Calculated properties

Mg2Cd4Se3Te3 (P3m1) (-2.4% uniaxial strain along [11-20]) was studied in DFT-HSE06, where its calculated electronic band gap equals 1.24 eV. delafossite cuprous aluminate (R-3m) was studied in PBE0, where its calculated electronic band gap equals 4.44 eV. ZrSi5N8 (I-4) (under biaxial strain of -0.75% in the (001) plane) was studied in optB86b-vdW, where its calculated electronic band gap equals 3.42 eV. NbRu2IrO8 (niobium ruthenium iridium oxide) (Cmm2) (+2% axial strain in the [001] direction) was studied in r2SCAN+rVV10, where its calculated electronic band gap equals 0.00 eV. Cd5SSe2Te2 (R3m) ((0001) biaxial strain, ε_∥ = -4.5%, ε_⊥ = 0) was studied in DFT-PBE (remark: doubtful: the gap is so narrow that the bands may be crossed or inverted), where its calculated electronic band gap equals 0.02 eV. Si7Ge (P-43m) (at the lattice parameters of SnSi7) was studied in GFN1-xTB (tight binding), where its calculated electronic band gap equals 0.28 eV. HfZr3O8 (hafnium zirconium oxide) (Amm2) (pressurized to 5 GPa) was studied in HSE06@PBE, where its calculated electronic band gap equals 6.17 eV. Rb2CdF2Cl2 (P4/mmm) was studied in DFT-r2SCAN, where its calculated electronic band gap equals 4.08 eV. 2H-molybdenum ditelluride (P63/mmc) (under biaxial strain of +3% in the (0001) plane) was studied in GW (G0W0@PBE), where its calculated electronic band gap equals 0.83 eV. Experimentally, unstrained MoTe2 (2H, P63/mmc) has a band gap of 1.0 eV. magnesite (magnesium carbonate) was studied in DFT (LDA), where its calculated electronic band gap equals 5.06 eV. Within DFT-PBE, CdFeO2 (cadmium iron oxide) (P4/mmm) (at the lattice parameters of MgCdO2) is found to have a calculated electronic band gap of 0.00 eV. InAlSb2 (indium aluminum antimonide) (P3m1) (uniaxial [11-20] strain of +2%, laterally clamped) was studied in DFT-HSE06, where its calculated electronic band gap equals 0.77 eV. Within GW (G0W0@PBEsol), ZrTi3O8 (zirconium titanium oxide) (P-4m2) ((110) biaxial strain, ε_∥ = -3.6%, ε_⊥ = 0) is found to have a calculated electronic band gap of 3.72 eV. m-hafnia was studied in HSE06@PBE, where its calculated electronic band gap equals 5.86 eV. When it is measured, the band gap is 6.0 eV (monoclinic, approximate). Within DFT-HSE06, SnWS3Se (P3m1) is found to have a calculated electronic band gap of 0.00 eV. Within PBE0@PBE, silver plumbite (C2/c) is found to have a calculated electronic band gap of 3.17 eV. Within DFT-HSE06, GeSiO4 (Cmmm) is found to have a calculated electronic band gap of 5.09 eV. Within AM05, Mg3CdO4 (magnesium cadmium oxide) (Pm-3m) (under biaxial strain of -1% in the (111) plane) is found to have a calculated electronic band gap of 1.17 eV. NaLiNb2O6 (R3) (-3.6% biaxial strain in the (0001) plane) was studied in DFT-PBE, where its calculated electronic band gap equals 3.25 eV. WMoS4 (P-6m2) was studied in DFT (LDA), where its calculated electronic band gap equals 0.85 eV. Experimentally, WMoS4 (alloy, P63/mmc) has a band gap of 1.4 eV (photoluminescence at ambient conditions). Within HSE06@PBE, GaAlO3 (Cm) (-3% biaxial strain in the (010) plane, other dimensions held) is found to have a calculated electronic band gap of 5.30 eV. When GaAlO3 (alloy, R-3c) is measured, the band gap is 6.45 eV (film, XPS energy-loss onset). Within DFT-HSE06, antimony(III) telluride (R-3m) (pressurized to 8 GPa) is found to have a calculated electronic band gap of 0.00 eV. When Sb2Te3 (R-3m) at ambient pressure is measured, the band gap is 0.28 eV. Within GLLB-SC, Mg2NCl (R-3m) is found to have a calculated electronic band gap of 4.87 eV. Within DFT-PBEsol, Nb4InC3 (niobium indium carbide) (P63/mmc) (uniaxial [0001] strain of +1.6%, laterally clamped) is found to have a calculated electronic band gap of 0.00 eV.